{"compound": "Hf2TiC2N", "space_group": "P-3m1", "method": "SevenNet-l3i5 (machine-learned potential)", "wavenumber of the lowest-lying optical phonon at the Brillouin zone centre (negative if imaginary) [cm⁻¹]": 98.00}
{"compound": "WC-type niobium mononitride", "lab value": "volume = 10.44 Å³/atom (diffraction)", "method": "PET-OMat-S (machine-learned potential)", "cell volume per atom [Å3/atom]": 11}